With PBE, unrelaxed, we obtain for LiMn2GeN in P4/mmm a mean altermagnetic band splitting calculated with PBE of 0.346 eV, a PBE maximum altermagnetic splitting ΔE_max of 1.51 eV, a PBE transport spin polarisation along the most favourable direction of 49 % and a maximum local magnetic moment (PBE) of 2.56 μB.
Calculations on IrSeBr in C2/m (start: r²SCAN) with G0W0 from r2SCAN yield a minimum direct gap from r²SCAN-based G₀W₀ of 1.66 eV and a direct QP gap minus fundamental QP gap (G_0W_0 from r2SCAN) of 0.02 eV.
With HSE06 hybrid DFT, we obtain for lithium tungsten oxide in I-42d a calculated smallest valence-to-conduction band separation at the same k-point of 6.65 eV, a crystallographic density Dx of 4.89 g/cm³ and an E_compound − E_competing phases of 27 meV per atom.
With DFT (PBEsol), we obtain for sodium thallide in Fd-3m an atomic volume of 26 A^3/atom. When it is measured, the volume is 25.97 Å³/atom (diffraction).
With r2SCAN meta-GGA, we obtain for LaBiAl2O6 in Pmc21 a net magnetic moment μ of 0.0 μB per atom.
With DFT (PBE), we obtain for MnAlSi in P4/mmm an E_f of -0.3 eV atom⁻¹.
With r2SCAN meta-GGA, we obtain for SrZn2 in Fd-3m a net magnetic moment μ of 0.0 μB per atom.
With r2SCAN meta-GGA, we obtain for VReCl6 in P-31m an E_f of -1.2 eV atom⁻¹.
Calculations on YMn2Ge2 in I4/mmm with DFT (PBEsol) yield a crystallographic density Dx of 7.09 g/cm³ and a density of states at the Fermi level of 0.50 per eV per atom. Measurements on it find a density of 6.63 g/cm³ (ThCr2Si2 type, powder, 293 K, from lattice constants, neutron diffraction).
With r2SCAN meta-GGA, we obtain for EuTa4C4N in R3m a crystallographic density Dx of 13.07 g/cm³, an E_compound − E_competing phases of 50 meV per atom, an E_coh per atom of 7.68 eV atom⁻¹ and a density of states at the Fermi level of 0.34 per eV per atom.
With r2SCAN meta-GGA, we obtain for vanadia in P21 a crystallographic density Dx of 4.15 g/cm³, an E_compound − E_competing phases of 65 meV per atom and an E_coh per atom of 5.77 eV atom⁻¹. In experiments on V2O5 (Pmmn), the cohesive energy is 5.56 eV per atom. In experiments on V2O5 (orthorhombic, Pmmn), the density is 3.35 g/cm³.
With HSEsol, we obtain for KMgTlSb2 in I-4m2 an E_f of -0.3 eV atom⁻¹.
With r2SCAN meta-GGA, we obtain for Ag2VO4 in C2/m a r2SCAN high-frequency relative permittivity of 9.70.
With r2SCAN meta-GGA, we obtain for AcCo2Ge2 in I4/mmm a maximum local magnetic moment of 1.16 μB, a volume magnetization μ0M of 0.00 T, an unsigned degree of spin polarisation at EF of 0.0 % and a FM stabilisation energy against the most favourable competing order of -16 meV per magnetic atom.
With HSEsol, we obtain for CsBaBr3 in Cmcm a net magnetic moment μ of 0.0 μB per atom.
With r2SCAN+D4, we obtain for phosphorus(V) oxide in I-43m an atomic volume of 17 A^3/atom. Experiment gives P4O10 (Pnma) a volume of 11.69 Å³/atom (diffraction).
Calculations on cesium pentazolate in Cm with HSE06 hybrid DFT yield a calculated band gap of 7.6 eV.
With r2SCAN+rVV10, we obtain for RbIrTaO6 in Imm2 an atomic volume of 15 A^3/atom.
Calculations on Ra2LaPaO6 in C2/m with HSE06 hybrid DFT yield a calculated smallest valence-to-conduction band separation at the same k-point of 5.20 eV and a crystallographic density Dx of 8.31 g/cm³.
With r2SCAN meta-GGA, we obtain for AgBi2VO6 in Cc a crystallographic density Dx of 7.25 g/cm³, an E_compound − E_competing phases of 31 meV per atom and an E_coh per atom of 4.51 eV atom⁻¹.
Calculations on AuAsF6 in R-3m with HSE06 hybrid DFT yield a calculated band gap of 3.0 eV.
Calculations on Co2Pt in C2/c with r2SCAN meta-GGA yield an E_f of -0.1 eV atom⁻¹.
Calculations on Sr2CoNbO6 in Fm-3m with r2SCAN+U yield a net magnetic moment μ of 0.0 μB per atom.
With r2SCAN+rVV10, we obtain for Ba2YBSe5 in P-1 an E_f of -1.7 eV atom⁻¹.
Calculations on LiMnP in P4/nmm with r2SCAN+rVV10 yield a maximum local magnetic moment of 3.67 μB, a volume magnetization μ0M of 0.00 T and a FM stabilisation energy against the most favourable competing order of -534.3 meV per magnetic atom.
Calculations on Cs5VP2Br2 in P42/mmc with r2SCAN meta-GGA yield a net magnetic moment μ of 0.2 μB per atom.
With r2SCAN meta-GGA, we obtain for K2CaPbO4 in C2/m an atomic volume of 16 A^3/atom.
Calculations on orthorhombic monopotassium phosphate with r2SCAN+rVV10 yield an E_f of -2.0 eV atom⁻¹. As measured, KH2PO4 (I-42d) has a formation enthalpy of -362.7 kcal/mol, or -1.966 eV/atom (298 K).
Calculations on ScZnSi in I-4m2 (spin polarisation off) with r2SCAN meta-GGA yield a B0 of 98 GPa.
With r2SCAN meta-GGA, we obtain for TlBiP2S6 in P21 an E_f of -0.4 eV atom⁻¹.
Calculations on Na3Fe4Sb4 in I4mm with r2SCAN meta-GGA yield an E_f of -0.1 eV atom⁻¹.
With DFT (PBE), we obtain for PbCrS2Cl in Pnma a maximum local magnetic moment of 2.71 μB, a volume magnetization μ0M of 0.31 T and a FM stabilisation energy against the most favourable competing order of 0.0 meV per magnetic atom.